Calculated properties

PBEsol predicts that La6MoO12 in R-3 (+1.5% biaxial strain in the (10-10) plane, other dimensions held) has a lowest optical phonon at the zone centre (negative if imaginary) of 77.53 cm⁻¹, a mean electronic relative permittivity of 4.987 and a long-wavelength refractive index (mean over directions) of 2.233.

PET-OMAD-S (machine-learned potential) predicts that tetragonal SrZn$_2$AlGe in I4mm (remark: without LO-TO splitting) has a top optical phonon of 317 cm⁻¹.

r²SCAN gives hexagonal CaScB$_4$ in P6/mmm a resistivity from phonons at 300 K (in the basal plane) of 12.92 μΩ cm, a resistivity from phonons at 300 K (along c) of 136.2 μΩ cm, an electron-phonon coupling constant λ of 0.294 and an electrons' mean free path at 300 K of 11.27 nm.

PBEsol predicts that NiAs-type TiAs (at 6 gigapascals) has a density of states within about 0.2 eV of the Fermi level of 0.772 states/eV per atom, a mean Fermi velocity of 3.145 10⁵ m/s, a Drude plasma energy (mean over directions) of 3.565 eV, a Drude plasma energy (in the basal plane) of 3.152 eV, a Drude plasma energy (along c) of 4.274 eV and a resistivity times mean free path, ρλ (mean over directions) of 12.73 10⁻¹⁶ Ω m².

HSE06 predicts that monoclinic Rb$_2$PbI$_4$ in C2/m has a lattice constant a of 15.67 Å, a lattice constant b of 4.785 Å, a lattice constant c of 10.11 Å, a density of 4.425 g/cm³, a mean distance to the nearest neighbour of 3.389 Å and a β of the conventional cell of 118.6 °.

r²SCAN predicts that monoclinic Na$_2$ZnGeSeS$_3$ in Cm has a volume of 22 Å³ per atom.

SevenNet-0 (machine-learned potential) gives cubic VMn$_3$ in Pm$\bar{3}$m a shear modulus (Hill average) of 13.83 GPa, a Young's modulus (Hill average) of 40.76 GPa, an elastic constant C11 of 269.8 GPa, an elastic constant C12 of 256.4 GPa, an elastic constant C44 of 22.41 GPa and a Poisson's ratio (Hill average) of 0.474.

rigid-ion Morse (force field) gives orthorhombic ZnGeO$_3$ in Amm2 (uniaxial [010] strain of +2%) an energy relative to the unstrained cell of 3.395 meV/atom and a uniaxial stress, positive in tension of 3.903 GPa.

HSE06 predicts that hexagonal Be$_5$Zr in P6/mmm has a density of states within about 0.2 eV of the Fermi level of 0.174 states/eV per atom.

vdW-DF3-opt1 gives tetragonal ZnIn$_2$Se$_4$ in P$\bar{4}$2m a mean electron mass of 0.10 electron masses.

HSE06 predicts that orthorhombic ordered InP$_{0.8}$Sb$_{0.2}$ in Imm2 (biaxially strained by -3.6% in the (100) plane) has a calculated band gap of 1.0 eV.

MACE-MPA-0 (machine-learned potential) predicts that triclinic ordered SrSn$_{0.25}$Si$_{0.5}$Ge$_{0.25}$O$_3$ in P1 has a volume of 16 Å³ per atom.

PBEsol gives CsCl-type MnPd (remark: not the ground state) a volume of 14 Å³ per atom. In experiments on it, the volume is 15.63 Å³/atom (diffraction).

r²SCAN predicts that macedonite (PbTiO$_3$) (+1.2% shear, axes [100] and [001]) has an energy relative to the unstrained cell of 0.344 meV/atom and a shear stress of 0.700 GPa.

HSE06 predicts that La6SnSiC2 in Fm-3m has a bulk modulus of 68 GPa.

PET-MAD-S 1.6 (machine-learned potential) predicts that orthorhombic YPd in Cmcm has a volume of 22 Å³ per atom.

MS2 predicts that NbAuAl in I4mm has a volume of 16 Å³ per atom.

PBEsol predicts that monoclinic Mn$_2$Fe$_2$PdPt in P2/m (remark: not the ground state) has a transverse speed of sound in a polycrystal of 2.514 km/s and an elastic Debye temperature of 353.6 K.

r²SCAN gives BeCdSi2P4 in I-4 a volume of 19 Å³ per atom.

M05 gives trigonal Hg$_5$MgSe$_2$Te$_4$ in P3m1 a calculated band gap of 1.0 eV.

WC gives rammelsbergite (NiAs2) in Pnnm a density of states within about 0.2 eV of the Fermi level of 0.394 states/eV per atom.

PBEsol gives cubic MgTiF$_6$ in Fm$\bar{3}$m an energy of formation of -3.5 eV per atom.

PBEsol gives tetragonal Ag$_2$CdSnS$_4$ in I$\bar{4}$2m an energy of formation of -0.4 eV per atom. When Ag2CdSnS4 (phase not stated) is measured, the formation enthalpy is -383.3 kJ/mol (298 K).

r2SCAN+rVV10 gives 2H-VS$_2$ in P6$_3$/mmc a lowest optical phonon at the zone centre (negative if imaginary) of 31.18 cm⁻¹.

HSE06 predicts that Ru3Ir2Ag in P3m1 has a calculated band gap of 0.0 eV.

HISS+SOC gives orthorhombic ordered PbMgS$_{1.5}$Se$_{0.5}$ in Pmm2 a mean electron mass of 0.48 electron masses.

SevenNet-l3i5 (machine-learned potential) predicts that orthorhombic Ti$_2$BC in Amm2 has a volume of 10 Å³ per atom.

HSEsol predicts that tetragonal BiVO$_4$ in I4$_1$/a (using the YVO$_4$ cell parameters) (remark: without LO-TO splitting) has a top optical phonon of 900 cm⁻¹. In experiments on unstrained BiVO4 (monoclinic scheelite (clinobisvanite), C2/c), the highest zone-centre phonon is 826 cm⁻¹ (powder, Raman spectroscopy).

r²SCAN gives cubic LiNbOsPb in F$\bar{4}$3m a density of 12.50 g/cm³, a mean distance to the nearest neighbour of 2.778 Å, a lattice constant a of 6.416 Å and a mean distance from the Pb site to its 8 nearest neighbours of 2.778 Å.

r2SCAN+SOC predicts that orthorhombic Sc$_3$Pt$_2$Al in Immm (biaxially strained by -2% in the (001) plane) has a density of states within about 0.2 eV of the Fermi level of 0.541 states/eV per atom, an energy relative to the unstrained cell of 8.013 meV/atom and a mean in-plane stress, positive in tension of -3.549 GPa.

HISS gives t-HfO$_2$ (biaxially strained by +2.4% in the (100) plane) a calculated band gap of 7.1 eV. In experiments on unstrained HfO2 (monoclinic, P21/c), the band gap is 6.0 eV (approximate).

r²SCAN predicts that tetragonal Y$_4$AuZn in P4/mmm has a density of states within about 0.2 eV of the Fermi level of 1.291 states/eV per atom.